DFT results

As measured, SnO2 (P42/mnm) has a volume of 11.91 Å³/atom (diffraction). We ran GGA-PBE on SnO2 (stannic oxide) (Fd-3m) and found that its volume per atom is 29.7 Å3/atom. When TaMo3S8 (P-6m2) (+1.5% biaxial strain in the (0001) plane) is calculated with GFN1-xTB (tight binding) (remark: doubtful: it relaxed to a cell whose proportions differ from the given one's by over 8%), the volume per atom is 18.1 Å3/atom. We ran PET-OMat-S (machine-learned potential) on Ga4AlP2Sb3 (R3m) and found that its volume per atom is 26.3 Å3/atom. We ran GGA-PBEsol on ordered AlSb0.75As0.25 (Amm2) and found that its volume per atom is 27.5 Å3/atom. When Fe2CoNi (P4/mmm) (biaxially strained by +1% in the (001) plane) is calculated with DFT-LDA, the volume per atom is 10.1 Å3/atom. We ran SevenNet-0 (machine-learned potential) on BiFeS3 (R3m) (under an applied pressure of 8 GPa) (remark: doubtful: it relaxed to a cell whose proportions differ from the given one's by over 8%) and found that its volume per atom is 17.6 Å3/atom. Measurements on unstrained AlN (P63mc) find a volume of 10.43 Å³/atom (diffraction). We ran MEAM (force field) on AlN (aluminum nitride) (biaxially strained by -1.5% in the (11-20) plane) and found that its volume per atom is 10.4 Å3/atom. We ran DFT-LDA on Ce2SnS5 (Pbam) (biaxially strained by +0.5% in the (100) plane) and found that its volume per atom is 20.4 Å3/atom. When In2GaAlO6 (R3) (biaxially strained by -1.2% in the (0001) plane) is calculated with GGA-PBEsol, the volume per atom is 10.7 Å3/atom. Measurements on LiNbO3 (R-3) at ambient pressure find a volume of 11.26 Å³/atom (diffraction). We ran AM05 on ilmenite-type LN (under an applied pressure of 8 GPa) and found that its volume per atom is 10.4 Å3/atom. We ran GGA-PBEsol on Hf2ZrAl (Pmm2) and found that its volume per atom is 20.3 Å3/atom. When PdAg3Au2Sn2 (Pm) (biaxially strained by +1% in the (010) plane) is calculated with GGA-PBE, the volume per atom is 19.0 Å3/atom. When SnZrNb2S8 (P3m1) is calculated with PBE+D3(BJ), the volume per atom is 20.2 Å3/atom. When In2O3 (R-3c) is measured, the volume is 12.61 Å³/atom (diffraction). We ran SevenNet-l3i5+D3(BJ) (machine-learned potential) on In2O3 (Pbcn) and found that its volume per atom is 12.6 Å3/atom. When HgTe (F-43m) is measured, the volume is 33.50 Å³/atom (diffraction). When HgTe (mercuric telluride) (F-43m) is calculated with r²SCAN+rVV10, the volume per atom is 35.0 Å3/atom. When Co4Ni3Cu (Pmmm) (uniaxially strained by +3% along [010]) is calculated with PET-OMat-S (machine-learned potential), the volume per atom is 11.1 Å3/atom.